Compound & Symmetry & System & measured & Functional & Remark & Highest-frequency Γ mode without LO–TO splitting [cm⁻¹] \\
\hline
Ga5As4Bi & Imm2 & - & - & GGA-PBEsol & without LO-TO splitting & 257 \\
Hg2Li2TeSe & C2/m & - & - & r2SCAN meta-GGA & without LO-TO splitting & 386 \\
Zn3Te2Se & Immm & - & - & SevenNet-l3i5 (machine-learned potential) & without LO-TO splitting & 124 \\
Ge7C & Pmm2 & - & - & HSE06 hybrid DFT & without LO-TO splitting & 615 \\
V4Cr & R-3m & - & - & DFT-LDA & without LO-TO splitting & 286 \\
Y2PdGe & Amm2 & - & - & HSE06 hybrid DFT & without LO-TO splitting & 193 \\
SnZrS2Se2 & Imm2 & - & - & r2SCAN meta-GGA & without LO-TO splitting & 324 \\
CdLi2GeS3Se & Cm & - & - & GGA-PBEsol & without LO-TO splitting & 393 \\
Mg2Cd3S5 & R3m & - & - & GGA-PBEsol & without LO-TO splitting & 370 \\
In3GaAlP5 & Cm & - & - & PET-OMat-S (machine-learned potential) & without LO-TO splitting & 411 \\
SnIn2Rh2 & P-3m1 & - & - & vdW-DF & without LO-TO splitting & 176 \\
Al3RhGa2 & Immm & - & - & GGA-PBEsol & without LO-TO splitting & 335 \\
SnZnSe & P3m1 & - & - & r2SCAN meta-GGA & without LO-TO splitting & 156 \\
CaRuIrAs2 & I-4m2 & - & - & PET-OMAD-S (machine-learned potential) & without LO-TO splitting & 258 \\
Cu6MoTi & P4/mmm & - & - & PET-OMat-S (machine-learned potential) & without LO-TO splitting & 276 \\
Pd4NiCoFe2P4 & I-42m & - & - & r2SCAN meta-GGA & without LO-TO splitting & 456 \\
Zr2MgC & R-3m & - & - & PET-OMAD-S (machine-learned potential) & without LO-TO splitting & 580 \\
Ga2Al3P3Bi2 & Imm2 & - & - & r2SCAN meta-GGA & without LO-TO splitting & 418 \\
Pb3AuBa & I4mm & - & - & GGA-PBEsol & without LO-TO splitting & 127 \\
Ge3Si5 & R3m & - & - & GGA-PBEsol & without LO-TO splitting & 487 \\
monoclinic NO2 & - & external pressure of 4 GPa & NO2 (Im-3) at ambient pressure: highest zone-centre phonon 1724 cm⁻¹ (Raman) & PBEsol+D3 & without LO-TO splitting & 1784 \\
NaCaAsO4 & I-4 & - & - & SevenNet-0 (machine-learned potential) & without LO-TO splitting & 775 \\
BAl4As4Sb & I-4m2 & - & - & GGA-PBEsol & without LO-TO splitting & 552 \\
Cu2Te2S & C2/m & (001) biaxial strain, ε = +1.5% & - & r2SCAN meta-GGA & without LO-TO splitting & 267 \\